Computed values

PBE gives K₂CO₃ (P6₃/mmc) (remark: without LO-TO splitting) a highest Γ-point phonon frequency of 1372 cm^-1. LDA predicts that SnSe (P6₃/mmc) (remark: without LO-TO splitting) has a highest Γ-point phonon frequency of 156 cm^-1. optB88-vdW predicts that PbSnC2 (P-4m2) (remark: without LO-TO splitting) has a highest Γ-point phonon frequency of 561 cm^-1. PBEsol predicts that GeSiO₄ (Cmmm) ([100] axis strained uniaxially by +1%) (remark: without LO-TO splitting) has a highest Γ-point phonon frequency of 863 cm^-1. PBEsol predicts that cassiterite (SnO₂) (+3% uniaxial deformation along [001], cell otherwise fixed) (remark: without LO-TO splitting) has a highest Γ-point phonon frequency of 701 cm^-1. In the lab, unstrained SnO2 (rutile, P42/mnm) shows a highest zone-centre phonon of 777 cm⁻¹ (single crystal, B2g mode). PET-MAD-S 1.6 (machine-learned potential) gives InGaSe₂ (I222) (remark: without LO-TO splitting) a highest Γ-point phonon frequency of 255 cm^-1. PBE gives HgZnTe₂ (P3m1) ([0001] axis strained uniaxially by +1.5%) (remark: without LO-TO splitting) a highest Γ-point phonon frequency of 156 cm^-1. PBEsol gives ScPb₂TaO₆ (Amm2) (biaxial ε∥ = +1.2%, (010) plane) (remark: without LO-TO splitting) a highest Γ-point phonon frequency of 714 cm^-1. In the lab, unstrained ScPb2TaO6 (Fm-3m) shows a highest zone-centre phonon of 830 cm⁻¹ (Raman scattering). EAM (force field) predicts that L10 NiFe (P4/mmm) (at 1.5 GPa) (remark: without LO-TO splitting) has a highest Γ-point phonon frequency of 520 cm^-1. PBEsol predicts that CdHgSSe (P3m1) (remark: without LO-TO splitting) has a highest Γ-point phonon frequency of 257 cm^-1. PBE predicts that rutile GeO₂ (biaxial ε∥ = -3%, (001) plane) (remark: without LO-TO splitting) has a highest Γ-point phonon frequency of 841 cm^-1. In experiments on unstrained GeO2 (rutile-type, P42/mnm), the highest zone-centre phonon is 873 cm⁻¹ (300 K, micro-Raman spectroscopy). GFN1-xTB (tight binding) predicts that YInGa₄N₆ (Cm) (remark: without LO-TO splitting) has a highest Γ-point phonon frequency of 591 cm^-1. optB86b-vdW gives HfZrN₂ (P6̄m2) (remark: without LO-TO splitting) a highest Γ-point phonon frequency of 644 cm^-1. PET-OMAD-S (machine-learned potential) predicts that Ti₂ZrVSi₄ (Pmmm) (remark: without LO-TO splitting) has a highest Γ-point phonon frequency of 402 cm^-1. MACE-MPA-0 (machine-learned potential) gives SnGeSi₁₄ (P4̄2m) (remark: without LO-TO splitting) a highest Γ-point phonon frequency of 421 cm^-1. PBEsol predicts that NbP (I41md) (+1.6% biaxial strain in the (001) plane) (remark: without LO-TO splitting) has a highest Γ-point phonon frequency of 386 cm^-1. Measurements on unstrained NbP (non-centrosymmetric body-centred tetragonal (NbAs type), I41md) find a highest zone-centre phonon of 389.2 cm⁻¹ (single crystal, 300 K, polarized micro-Raman). PBE gives YTe (P6̄m2) (biaxial ε∥ = +2.25%, (0001) plane) (remark: without LO-TO splitting) a highest Γ-point phonon frequency of 164 cm^-1. PBE+D3(BJ) predicts that HgMg2SeTe2 (P3m1) (remark: without LO-TO splitting) has a highest Γ-point phonon frequency of 304 cm^-1. PBE predicts that Mg2CdZnO4 (P4/mmm) (-1.5% biaxial strain in the (100) plane, other dimensions held) (remark: without LO-TO splitting) has a highest Γ-point phonon frequency of 583 cm^-1. MEAM (force field) gives 4H-SiC (P6₃mc) (biaxially strained by +2.25% in the (0001) plane, cell otherwise fixed) (remark: without LO-TO splitting) a highest Γ-point phonon frequency of 1161 cm^-1. Experiment gives unstrained SiC (3C (zinc blende), F-43m) a highest zone-centre phonon of 797.5 cm⁻¹ (292 K, FTIR reflectance). PET-OMAD-S (machine-learned potential) gives a sheet of GeSe (on the lattice of GeTe) (remark: without LO-TO splitting) a highest Γ-point phonon frequency of 228 cm^-1. PBEsol predicts that Pb7Sn (P3m1) (remark: without LO-TO splitting) has a highest Γ-point phonon frequency of 138 cm^-1. Stillinger-Weber (force field) predicts that Zn₂SSe (P4̄m2) (biaxially strained by +2.4% in the (110) plane, cell otherwise fixed) (remark: without LO-TO splitting) has a highest Γ-point phonon frequency of 422 cm^-1. PET-OMat-S (machine-learned potential) predicts that Ta4RuN5 (P-6m2) (remark: without LO-TO splitting) has a highest Γ-point phonon frequency of 627 cm^-1. PET-OMAD-S (machine-learned potential) predicts that Al₄As₃Sb (R3m) (biaxial ε∥ = +2%, (0001) plane) (remark: without LO-TO splitting) has a highest Γ-point phonon frequency of 355 cm^-1. PET-OMAD-S (machine-learned potential) predicts that HgPbSTe (R3m) (fixed CdPbSTe cell) (remark: without LO-TO splitting) has a highest Γ-point phonon frequency of 173 cm^-1. LDA gives NbMo₃C₂N₂ (Pm) (remark: without LO-TO splitting) a highest Γ-point phonon frequency of 691 cm^-1. LDA predicts that Ba₂ZrTiO₆ (P4mm) (fixed Pb₂ZrTiO₆ cell) (remark: without LO-TO splitting) has a highest Γ-point phonon frequency of 728 cm^-1. PBE gives TlPbI3 (Pm-3m) (remark: without LO-TO splitting) a highest Γ-point phonon frequency of 72 cm^-1. r2SCAN gives In₃SbP₂ (I4̄m2) (remark: without LO-TO splitting) a highest Γ-point phonon frequency of 304 cm^-1. When In3SbP2 (alloy, F-43m) is measured, the highest zone-centre phonon is 295 cm⁻¹ (film, room-temperature Raman scattering). PET-OMat-S (machine-learned potential) gives Pb3Si5C4Ge4 (Pm) (remark: without LO-TO splitting) a highest Γ-point phonon frequency of 907 cm^-1. PET-OMat-S (machine-learned potential) gives TiNb₂CN₂ (P3̄m1) (remark: without LO-TO splitting) a highest Γ-point phonon frequency of 618 cm^-1.